[HSE06@PBE] trigonal Te in P3121: computed lowest direct band-gap energy E_dir = 0.557 eV [measured: band gap 0.33 eV (hexagonal)]
[PBE+rVV10L] orthorhombic Ta2O5 (tantala) in Cmmm, No. 65, biaxially strained by +1% in the (100) plane, cell otherwise fixed: computed lowest direct band-gap energy E_dir = 2.767 eV [measured: unstrained Ta2O5 (Amm2): band gap 4.0 eV (powder, diffuse reflectance)]
[PBE+D3(BJ)] trigonal Ti2S3Se in P3m1, No. 156, same cell size and shape as Hf2S3Se (remark: doubtful: the gap is so narrow that the bands may be crossed or inverted): computed lowest direct band-gap energy E_dir = 0.074 eV
[optB88-vdW] tetragonal BaSrTi2O6 (BST50) in P4/mmm, No. 123, (001) plane strained biaxially by -0.75%: computed lowest direct band-gap energy E_dir = 1.965 eV [measured: BaSrTi2O6 (alloy, Pm-3m): smallest direct gap 3.96 eV (film, optical transmittance)]
[PBE0@PBE] orthorhombic Cd2ZnTe3 in Cmc21, No. 36: computed lowest direct band-gap energy E_dir = 2.322 eV
[BLYP+U] tetragonal Li2TaNbO6 in P4/m, No. 83: computed lowest direct band-gap energy E_dir = 2.221 eV
[DFT (PBEsol)] trigonal Pb2MgF6 in P-3m1, No. 164: computed lowest direct band-gap energy E_dir = 4.646 eV
[DFT (PBE)] tetragonal LaCuOSe (lanthanum copper oxyselenide) in P4/nmm, No. 129, (001) plane strained biaxially by -1%: computed lowest direct band-gap energy E_dir = 1.565 eV [measured: unstrained LaCuOSe (P4/nmm): band gap 2.82 eV]
[PBE0@PBE] orthorhombic K3TaNb2O9 in Amm2, No. 38, (100) plane strained biaxially by +3%: computed lowest direct band-gap energy E_dir = 5.426 eV
[DFT (LDA)] rhombohedral NaPF6 (sodium hexafluorophosphate) in R-3, No. 148, same cell size and shape as NaAsF6: computed lowest direct band-gap energy E_dir = 7.373 eV
[PBE0@PBE] beta-tin(IV) nitride: computed lowest direct band-gap energy E_dir = 1.937 eV [measured: Sn3N4 (γ, spinel, Fd-3m): band gap 1.6 eV (direct, approximate)]
[optB88-vdW] orthorhombic SnSe (tin monoselenide) in Cmcm, No. 63, uniaxial strain ε = -1.5% along [100]: computed lowest direct band-gap energy E_dir = 0.492 eV [measured: unstrained SnSe (orthorhombic layered Pmcn, Pnma): smallest direct gap 1.05 eV (300 K, polarised white-light reflection/transmission)]